| Crystal | Space group | Functional | Result | observed |
|---|---|---|---|---|
| B₆Ce₄Fe₃ | R3̄m | r2SCAN meta-GGA | max. atomic-sphere spin moment ms 3.13 Bohr magnetons | - |
| CClGdN₂ | P2₁/m | r2SCAN meta-GGA | max. atomic-sphere spin moment ms 6.91 Bohr magnetons | - |
| Cl₈Fe₂Hg | C2/m | r2SCAN+U+rVV10 | max. atomic-sphere spin moment ms 3.86 Bohr magnetons | - |
| monoclinic FeLi₂O₈S₂ | - | r2SCAN+U | max. atomic-sphere spin moment ms 3.52 Bohr magnetons; average spin splitting within 1 eV below the valence band maximum 0.004 eV; avg. spin splitting (CBM to CBM + 1 eV) 0.003 eV; min E(other magnetic orders) − min E(altermagnetic orders) 1.3 meV per magnetic atom | ordered moment 3.23 μB (for Fe, 1.85 K, neutron powder diffraction) |
| FeGe₂NaO₆ pyroxene | - | r2SCAN+U | max. atomic-sphere spin moment ms 3.98 Bohr magnetons | ordered moment 3.857 μB (for Fe, 1.5 K, neutron powder diffraction) |
| Se₂Ta₃Te₄ | P3m1 | r2SCAN+rVV10 | max. atomic-sphere spin moment ms 0.44 Bohr magnetons | - |
| Cr₄Cu₃MgO₁₂ | Im3̄ | r2SCAN+U | max. atomic-sphere spin moment ms 2.06 Bohr magnetons; min E(other magnetic orders) − min E(altermagnetic orders) -11 meV per magnetic atom | - |
| VZn₂ | Cmcm | r2SCAN meta-GGA | max. atomic-sphere spin moment ms 1.53 Bohr magnetons | - |
| FrGdO₈W₂ | C2/c | r2SCAN+U | max. atomic-sphere spin moment ms 6.89 Bohr magnetons | - |
| CsGdS₃Zn | Cmcm | r2SCAN+rVV10 | max. atomic-sphere spin moment ms 6.96 Bohr magnetons; min E(other magnetic orders) − min E(altermagnetic orders) -1.5 meV per magnetic atom | - |
| B₃MnTa | Cmcm | r2SCAN meta-GGA | max. atomic-sphere spin moment ms 2.25 Bohr magnetons | - |
| CsBa2UO5 | Immm | r2SCAN+U | max. atomic-sphere spin moment ms 0.91 Bohr magnetons | - |
| Sc2TiAl3 | P63/mmc | r2SCAN meta-GGA | max. atomic-sphere spin moment ms 0.47 Bohr magnetons | - |
| FeMnO₈P₂ | P2₁/m | r2SCAN+U | max. atomic-sphere spin moment ms 3.99 Bohr magnetons | - |
| HfZrTiIn | P4/nmm | r2SCAN meta-GGA | max. atomic-sphere spin moment ms 0.53 Bohr magnetons | - |
| Tl₂MnF₅·H₂O | Cmcm | r2SCAN+U+rVV10 | max. atomic-sphere spin moment ms 3.28 Bohr magnetons; average spin splitting within 1 eV below the valence band maximum 0.014 eV; avg. spin splitting (CBM to CBM + 1 eV) 0.001 eV; min E(other magnetic orders) − min E(altermagnetic orders) -0.2 meV per magnetic atom | - |
| V12Zn3Ga | Pmmm | r2SCAN meta-GGA | max. atomic-sphere spin moment ms 1.31 Bohr magnetons | - |
| BaGdAgSe3 | Cmcm | r2SCAN+rVV10 | max. atomic-sphere spin moment ms 6.99 Bohr magnetons; min E(other magnetic orders) − min E(altermagnetic orders) -0.6 meV per magnetic atom | - |
| manganese(II) pyrovanadate | P2₁/c | r2SCAN+U | max. atomic-sphere spin moment ms 4.15 Bohr magnetons; min E(other magnetic orders) − min E(altermagnetic orders) -13 meV per magnetic atom | Mn2V2O7 (alpha, triclinic, P-1): ordered moment 5.19 μB (single crystal, for Mn, 4 K, single-crystal neutron diffraction refinement) |
| Mn₃Sc₂Si₄ | P2₁/c | r2SCAN meta-GGA | max. atomic-sphere spin moment ms 2.85 Bohr magnetons; min E(other magnetic orders) − min E(altermagnetic orders) -8.3 meV per magnetic atom | - |
| KMnPuSe₃ | Cmcm | r2SCAN+rVV10 | max. atomic-sphere spin moment ms 4.82 Bohr magnetons; min E(other magnetic orders) − min E(altermagnetic orders) -13 meV per magnetic atom | - |
| CaMnO₆Te | P312 | r2SCAN+U | max. atomic-sphere spin moment ms 2.61 Bohr magnetons | - |
| SrCoAs2 | Cmcm | r2SCAN meta-GGA | max. atomic-sphere spin moment ms 0.93 Bohr magnetons | - |
| As₃C₃Nb₄V₂ | C2/c | r2SCAN meta-GGA | max. atomic-sphere spin moment ms 0.62 Bohr magnetons | - |
| K₂O₇SrU₂ | I4/mmm | r2SCAN+U | max. atomic-sphere spin moment ms 0.85 Bohr magnetons | - |
| Cu₂F₉NiRb₃ | C2 | r2SCAN+U | max. atomic-sphere spin moment ms 1.72 Bohr magnetons | - |
| AgGdRaS₃ | C2/m | r2SCAN+rVV10 | max. atomic-sphere spin moment ms 6.96 Bohr magnetons | - |
| Mn₃Mo₄ | P6/mmm | r2SCAN meta-GGA | max. atomic-sphere spin moment ms 2.74 Bohr magnetons | - |
| CFeLa | Fmmm | r2SCAN+rVV10 | max. atomic-sphere spin moment ms 1.22 Bohr magnetons | - |
| Fe2AuAl3 | P4/mmm | r2SCAN meta-GGA | max. atomic-sphere spin moment ms 1.65 Bohr magnetons | - |
| Mn₂Ni | I4₁/amd | r2SCAN meta-GGA | max. atomic-sphere spin moment ms 3.64 Bohr magnetons; average spin splitting within 1 eV below the valence band maximum 0.227 eV; avg. spin splitting (CBM to CBM + 1 eV) 0.11 eV; highest degree of spin polarisation of an electric current 51 %; min E(other magnetic orders) − min E(altermagnetic orders) 3.2 meV per magnetic atom | - |
| CoRuScY | F4̄3m | r2SCAN meta-GGA | max. atomic-sphere spin moment ms 1.45 Bohr magnetons | - |